DFT results

| Compound | Space group | System | Method | Remark | Result | measured |
|---|---|---|---|---|---|---|
| TaNb5N6 | Pmm2, no. 25 | +1% biaxial strain parallel to (100) | DFT (PBEsol) | - | lattice parameter a 2.912 Å; b 8.653 Å; c-axis lattice parameter 5.118 Å; density 9.391 g/cc; mean nearest-neighbour (NN) spacing 2.220 Å; minimum first-shell distance around Ta 2.217 Å | - |
| Ta2TiN3 | P-6, no. 174 | - | PET-OMat-S (machine-learned potential) | - | formation energy per atom -1.3 eV atom⁻¹ | - |
| VPtTe4 | P2/m, no. 10 | uniaxial strain ∥ [100]: -2.4% | PBE+D3(BJ) | - | volume per atom 24 Å^3/atom | - |
| Sr2NH | R-3m, no. 166 | using the Sr2NF cell parameters | DFT (PBE) | - | calculated E_g (direct) 1.792 eV | - |
| Sr2TiSnO6 | P4/mmm, no. 123 | at p = 4 GPa | HSE06+D3(BJ)-ATM | - | calculated E_g (direct) 3.940 eV | - |
| cubic perovskite CsCdF3 | - | - | DFT (PBEsol) | - | polycrystalline shear modulus in the Voigt-Reuss-Hill approximation 26.57 GPa; polycrystalline Young's modulus (Hill) 70.03 GPa; elastic stiffness coefficient c11 113.3 GPa; elastic stiffness coefficient c12 39.45 GPa; elastic stiffness coefficient c44 21.26 GPa | shear modulus 28.04 GPa (cubic perovskite, 298 K, Hill average of single-crystal elastic constants, ultrasonic pulse), C11 107.8 GPa (elastic wave velocities), C12 40.5 GPa (elastic wave velocities), C44 25 GPa (elastic wave velocities) |
| LaBi2AlO6 | R3 | on the lattice of LaBi2FeO6 | DFT-LDA | - | calculated E_g (direct) 2.822 eV | - |
| InGaAl4Sb6 | P3m1 | - | PET-OMat-S (machine-learned potential) | - | bulk modulus K 45 GPa | - |
| AlTaO4 | Pc, no. 7 | - | DFT (PBEsol) | - | formation energy per atom -3.0 eV atom⁻¹ | - |
| 3C-SiC | F-43m, no. 216 | - | GW (G₀W₀@PBE) | - | calculated energy band gap 2.1 eV | band gap 2.3 eV |
| Mo3ReS8 | Imm2 | - | r2SCAN meta-GGA | - | density of states within about 0.4 eV of the Fermi energy 0.231 states/eV per atom | - |
| Cd2BeS2Se | P3m1 | - | DFT (PBE) | without LO-TO splitting | highest optical phonon frequency at Γ 528 cm^-1 | - |
| RuBC | P-6m2, no. 187 | - | DFT (PBE) | - | volume per atom 9 Å^3/atom | - |
| Ca2In2O5 | Ima2 | -0.5% biaxial strain in the (001) plane | HSE06@PBE | - | calculated energy band gap 2.3 eV | - |
| AgScSe2 | I41/amd, no. 141 | uniaxial strain ∥ [110]: +2% | DFT (PBE) | - | volume per atom 23 Å^3/atom | - |
| tetragonal K2SnBr6 | - | -2.4% biaxial strain parallel to (001) | DFT (PBE) | - | ε_zz (z normal to the (001) plane) 2.254 % | - |
| Al3As2Sb | Imm2, no. 44 | +2% [010] uniaxial strain, lateral dimensions fixed | DFT (PBE) | - | calculated E_g (direct) 1.052 eV | - |
| Mg2Cd3Te5 | Imm2 | - | PW91 | - | calculated energy band gap 1.4 eV | Cd0.6Mg0.4Te (alloy, F-43m): band gap 2.35 eV (film, 5 K) |
| Al5P3AsSb | R3m, no. 160 | - | PET-OMAD-S (machine-learned potential) | - | bulk modulus K 71 GPa | - |
| CaPbTi2O6 | P4/mmm, no. 123 | at p = 8 GPa | PBE0 | - | calculated energy band gap 3.3 eV | - |
| La4MnOS6 | P63mc | - | DFT-LDA | not the ground state | net magnetization 0.4 μB/atom | - |
| Mo4Se5S3 | Cm | -0.5% uniaxial strain along [010] | GFN1-xTB (tight binding) | - | electron effective mass 0.94 m₀ | - |
| PdSe2 | Pa-3 | - | DFT (PBEsol) | - | volume per atom 19 Å^3/atom | PdSe2 (Pbca): volume 21.20 Å³/atom (diffraction) |
| SnSiC2 | P3m1, no. 156 | uniaxial strain ∥ [0001]: -3% | HSE06@PBE | - | calculated E_g (direct) 3.006 eV | - |
| ε-W2C | - | -1.5% biaxial strain parallel to (0001) | DFT (PBE) | - | calculated energy band gap 0.0 eV | unstrained W2C (orthorhombic, Pbcn): band gap 0 eV (metallic, no gap) |
| HfZrN2 | P4/nmm | +3.6% shear strain between [100] and [001] | DFT (PBEsol) | - | mean nearest-neighbour (NN) spacing 2.234 Å; minimum first-shell distance around Zr 2.262 Å; first-shell Zr bond distance (max.) 2.301 Å | - |
| Ti2Nb3CN4 | Immm, no. 71 | - | DFT (PBEsol) | - | lattice parameter a 3.047 Å; b 4.319 Å; c-axis lattice parameter 15.39 Å; density 7.258 g/cc; mean nearest-neighbour (NN) spacing 2.146 Å | - |
| Be3CoO4 | Amm2, no. 38 | - | PBE+U | not the ground state | net magnetization 0.4 μB/atom | - |
| Ga4TeSe3 | P3m1, no. 156 | +2.25% [11-20] uniaxial strain, lateral dimensions fixed | DFT-LDA | - | calculated E_g (direct) 0.256 eV | - |
| In2GaP2Bi | P3m1, no. 156 | -1.5% biaxial strain parallel to (0001) | DFT-LDA | - | density of states within about 0.2 eV of the Fermi energy 0.035 states/eV per atom; energy relative to the unstrained structure 5.072 meV atom⁻¹; mean in-plane stress σ_∥ (positive = tensile) -2.071 GPa | - |
| ilmenite-type MgGeO3 | R-3, no. 148 | - | PBEsol0 | - | calculated E_g (direct) 6.586 eV | MgGeO3 (Pbca): optical gap 5.68 eV (polycrystal, 295 K, diffuse reflectance) |
| TaNb2W3C5 | Cm | +1% biaxial strain in the (010) plane | r2SCAN meta-GGA | - | lattice parameter a 5.473 Å; b 9.341 Å; c-axis lattice parameter 5.422 Å; density 12.49 g/cc; mean nearest-neighbour (NN) spacing 2.120 Å; minimum first-shell distance around C 2.064 Å | - |